[r²SCAN+U] Ac4 Al3 Fe1 O12 (Im-3m, no. 229): shear modulus μ = 126 GPa, Young's modulus (Y) = 312 GPa
[r2SCAN] Li1 Sc4 Zn5 (C2/m, no. 12): net magnetization = 0.00 μ_B/atom
[HSE06] Hf1 O3 Pb1 (R3c, no. 161): calculated electronic band gap = 4.06 eV [lab value: Hf1 O3 Pb1 (perovskite, Pbam): band gap = 3.4 eV (optical measurement)]
[r²SCAN+D4] Nb2S (Cmcm): bulk modulus = 186 GPa